First-principles data

With DFT (r2SCAN), we obtain for Lu2O3 [R-3c] a mean electron mass of 0.41 m_e.
With DFT (PBEsol), we obtain for a (10-10)-oriented surface of rhombohedral ordered Sc0.5In0.5N [R-3m] (t_film = 3.8 Å) a surface energy of 1.8 J/m2.
With DFT (PBEsol), we obtain for the (010) surface of CuAl3 [R-3m] (4.2 Å film) a mean distance to the nearest neighbour of 2.622 Å, a distance between the film's outermost nuclei of 2.866 Å and a shortest distance between two atoms of 2.441 Å.
With r²SCAN+D4, we obtain for a copper atom occupying a magnesium lattice site in trigonal ordered Mg0.25Zn0.75O [P3m1] (1 of 4 replaced) a net spin moment of the cell of 1 μB and a largest spin moment on one atom of 0.683 μB.
Calculations on a (110)-oriented surface of cubic Cs2YAgF6 (cesium yttrium silver fluoride) [Fm-3m] (t_film = 6.6 Å) with DFT (r2SCAN) yield a calculated smallest direct gap of 3.790 eV.
Calculations on a 2D slab of rhombohedral MnBi2Te4 (manganese bismuth telluride) [R-3m] (2L) with SevenNet-l3i5+D3(BJ) (machine-learned potential) yield a cleavage energy of 0.5 J/m2.
Calculations on orthorhombic Al2CrMnO4Cl4 [Fmm2] with rVV10 yield a net moment of 0.6 μB/atom.
Calculations on a (11-20)-oriented surface of rhombohedral intermetallic RuCuAl4 [R-3m] (t_film = 4.1 Å) with DFT (PBEsol) yield a density of states within about 0.2 eV of the Fermi level of 0.751 states/eV per atom.
Calculations on monoclinic Ti3CN2 [C2/m] with DFT (PBEsol) yield a lattice constant a of 5.179 Å, a lattice constant b of 8.992 Å and a lattice constant c of 2.993 Å.
With PET-OMAD-S (machine-learned potential), we obtain for a (100)-oriented surface of tetragonal Cs5Sr2BiSb2 (cesium strontium bismuth antimonide) [I4mm] (t_film = 12.0 Å) a surface energy of 0.2 J/m2.
With PW91, we obtain for monoclinic Hf2TiN2 (hafnium titanium nitride) [P2/m] (remark: doubtful: it includes the strain energy of another functional's geometry) an energy of formation of -1.5 eV/atom.
Calculations on ruthenium with DFT (PBEsol) yield a density of states within about 0.4 eV of the Fermi level of 0.766 states/eV per atom.
With DFT (PBEsol), we obtain for orthorhombic FeCoB2 (iron cobalt boride) [Pmn21] a volume of 8 Å³/atom.
With PBE+D3(BJ), we obtain for a neutral Sn-on-Te antisite (next to 2 Sn and 1 Zr) in ZrSnTe4 [P2/m] (24-atom cell, from the pure elements) a defect formation energy of 0.3 eV.
Calculations on a neutral niobium vacancy in rhombohedral lithium niobate [R3c] (40 atoms/cell) with DFT (PBE) yield a net spin moment of the cell of 5 μB and a largest spin moment on one atom of 0.822 μB.
With MACE-MPA-0 (machine-learned potential), we obtain for Ce substituting for Al in GaAlO3 [R32] (1 in 8) a substitution energy of 1.0 eV.
Calculations on orthorhombic ReWMoTiS8 [Pmm2] with optB88-vdW yield a density of states within about 0.4 eV of the Fermi level of 0.424 states/eV per atom.
Calculations on a neutral Rh interstitial in Rh2Bi [Fm-3m] (24-atom cell) with SCAN yield a density of states within about 0.4 eV of the Fermi level of 0.488 states/eV per atom.
With DFT (PBEsol), we obtain for a (001)-oriented slab of silver chloride (≈11 Å thick, Ag → Cu substitution at the outermost Ag sites) a mean distance to the nearest neighbour of 2.450 Å, a height between the outermost atoms of 8.074 Å and a distance from a replaced site to the nearest atom of the rest of the film of 2.297 Å.
Calculations on a neutral silicon vacancy (next to 4 Si) in tetragonal ordered Si0.5Ge0.5 [I-4m2] (30-atom supercell at -0.8% equibiaxial strain parallel to (001), Ge-rich growth conditions) with DFT (PBEsol) yield a defect formation energy of 3.2 eV.
As measured, PtS2 (P-3m1) has an optical gap of 1.6 eV (nanostructure, 1 layer). Calculations on a sheet of PtS2 [P-3m1] (1 layer) with optB88-vdW yield a calculated band gap of 1.8 eV.
With revPBE, we obtain for a neutral nitrogen vacancy (site 3 of 4) in orthorhombic W5MoN6 (tungsten molybdenum nitride) [Pmm2] (24-atom supercell, referenced to the pure elements) (remark: doubtful: it includes the strain energy of another functional's geometry) a defect formation energy of 0.1 eV.
Calculations on trigonal MoWSeS3 [P3m1] with r²SCAN+D3(BJ) yield a shear modulus (Hill average) of 41.62 GPa, a Young's modulus (Hill average) of 101.1 GPa, an energy of mixing from WMoSe4 and WMoS4 in the P-6m2 structure of -0.774 meV/atom and a Poisson's ratio (Hill average) of 0.214.
Calculations on a 2D slab of 3R-tungsten disulfide [R3m] (3L) with rev-vdW-DF2 yield a cleavage energy of 0.4 J/m2.